DFT results

Within GAM, Fe6InGe (P4/mmm) is found to have a density of states within about 0.2 eV of the Fermi level of 0.702 states/eV per atom, a spin polarisation near the Fermi level of -49.30 % and a largest spin moment on one atom of 2.807 μB.
VFeCoGa (F-43m) (-0.8% uniaxial strain along [001]) was studied in MS1, where its density of states within about 0.2 eV of the Fermi level equals 0.490 states/eV per atom, its mean Fermi velocity equals 2.075 10⁵ m/s, its spin polarisation near the Fermi level equals 99.33 %, its largest spin moment on one atom equals 0.807 μB, its energy relative to the unstrained cell equals 0.130 meV/atom and its uniaxial stress, positive in tension equals -0.204 GPa.
Within HSE06 hybrid DFT, Cu3Se2 (R32) (at 16 GPa) is found to have a density of states within about 0.2 eV of the Fermi level of 0.422 states/eV per atom.
Within DFT-LDA, GaY4Zn3 (R-3m) is found to have a density of states within about 0.2 eV of the Fermi level of 0.965 states/eV per atom.
Within DFT (PBEsol), LaPdP (P63/mmc) is found to have a density of states within about 0.2 eV of the Fermi level of 0.325 states/eV per atom, a shear modulus (Hill average) of 48.59 GPa, a Young's modulus (Hill average) of 127.7 GPa, an elastic constant C11 of 208.9 GPa, an elastic constant C12 of 97.95 GPa and an elastic constant C13 of 76.20 GPa.
AgAsCa (P-6m2) was studied in MS-PBEl, where its density of states within about 0.2 eV of the Fermi level equals 0.218 states/eV per atom, its mean Fermi velocity equals 4.331 10⁵ m/s and its energy relative to the P63mc structure equals 55.75 meV/atom.
Ir3Pd2Cu (P-3m1) (at 3 GPa) was studied in TPSS, where its density of states within about 0.2 eV of the Fermi level equals 1.332 states/eV per atom.
As measured, BaFeO2.5 (monoclinic vacancy-ordered perovskite, P21/c) has an ordered moment of 3.8 μB (for Fe, 300 K, neutron powder diffraction). Ba2Fe2O5 (P4/mmm) was studied in WC (remark: not the ground state), where its density of states within about 0.2 eV of the Fermi level equals 0.596 states/eV per atom, its spin polarisation near the Fermi level equals -33.91 % and its largest spin moment on one atom equals 3.281 μB.
Within r2SCAN meta-GGA, Cu4Zn3 (Immm) (external pressure of 5 GPa) is found to have a density of states within about 0.2 eV of the Fermi level of 0.252 states/eV per atom.
Within DFT (PBEsol), Nb (Fm-3m) is found to have a density of states within about 0.2 eV of the Fermi level of 1.471 states/eV per atom and a mean Fermi velocity of 5.229 10⁵ m/s.
Within DFT (PBEsol), HfNb2WC4 (R3m) is found to have a density of states within about 0.2 eV of the Fermi level of 0.314 states/eV per atom, a shear modulus (Hill average) of 216.9 GPa, a Young's modulus (Hill average) of 530.5 GPa, an elastic constant C11 of 595.1 GPa, an elastic constant C12 of 159.1 GPa and an elastic constant C13 of 202.5 GPa.
As measured, unstrained Co2MnSi (Heusler, Fm-3m) has an ordered moment of 3.57 μB (for Mn). Heusler Co2MnSi (+2% biaxial (111) strain at constant perpendicular cell length) was studied in r2SCAN meta-GGA, where its density of states within about 0.2 eV of the Fermi level equals 0.297 states/eV per atom, its mean Fermi velocity equals 5.448 10⁵ m/s, its spin polarisation near the Fermi level equals 94.73 %, its largest spin moment on one atom equals 3.209 μB, its energy relative to the unstrained cell equals 14.95 meV/atom and its mean in-plane stress, positive in tension equals 10.41 GPa.